When Ag6AsPO8 (P23, no. 195) (under an applied pressure of 4 GPa) is calculated with PBE+D3, the calculated VBM–CBM gap is 0.00 eV.
When GaAl2N3 (Cm, no. 8) (+1.5% (010) biaxial strain) is calculated with HSE06@PBE, the calculated VBM–CBM gap is 4.48 eV. When GaAl2N3 (alloy, P63mc) is measured, the band gap is 4.87 eV (film, optical transmittance and reflectance).
When FeRu (P4/mmm, no. 123) (uniaxial strain ε = -0.5% along [100]) is calculated with PBE+D2 (remark: doubtful), the cell volume per atom is 11.6 Å³ per atom.
We ran MACE-MPA-0 (machine-learned potential) on ordered InGa0.5Al0.5Se3 (Cm, no. 8) and found that its cell volume per atom is 25.4 Å³ per atom.